Simulation summary

Ba3PdO(10-11) surface (space group R-3c) was studied in r2SCAN+rVV10, where its surface energy equals 0.6 J/m².
the (0001) surface of ruthenium at 100 Pa and 200 °C was studied in VASP (RPBE) (remark: counted from water less hydrogen), where its energy of adsorbed O equals -0.21 eV.
Within r²SCAN, ScPtSn (space group P-62m) is found to have a volume of 20 Å³ per atom. In the lab, ScPtSn (P-62c) shows a volume of 19.13 Å³/atom (diffraction).
Within VASP (PBE, half hole), the Si–NH–Si(NH) dimer functionalized with HO– (left) and –OCH3 (right) at −2% applied strain is found to have a O 1s shift of -0.15 eV and a Si 2p shift of the right atom of 1.81 eV.
ScMo6S8(21-31) surface (space group R-3) was studied in r²SCAN (remark: perhaps lowered by a distortion), where its surface energy equals 0.5 J/m².
CuGa5Se8(001) surface (space group P-42m) was studied in the study of adsorption in HSE06 (starting from r2SCAN+rVV10's structures), where its adsorption energy of CO by HSE06 equals -0.55 eV.
Within our DFT code (PBEsol), polar o-phase HfO2 with 2 extra Si, 2 extra H and 2 missing Hf (model 810632) is found to have an energy from the start of -2.16 eV.
Within r2SCAN+rVV10, Zn2GeSe4(101) surface (space group I-42m) is found to have a semilocal ionisation energy of 6.11 eV and a semilocal electron affinity of 4.12 eV.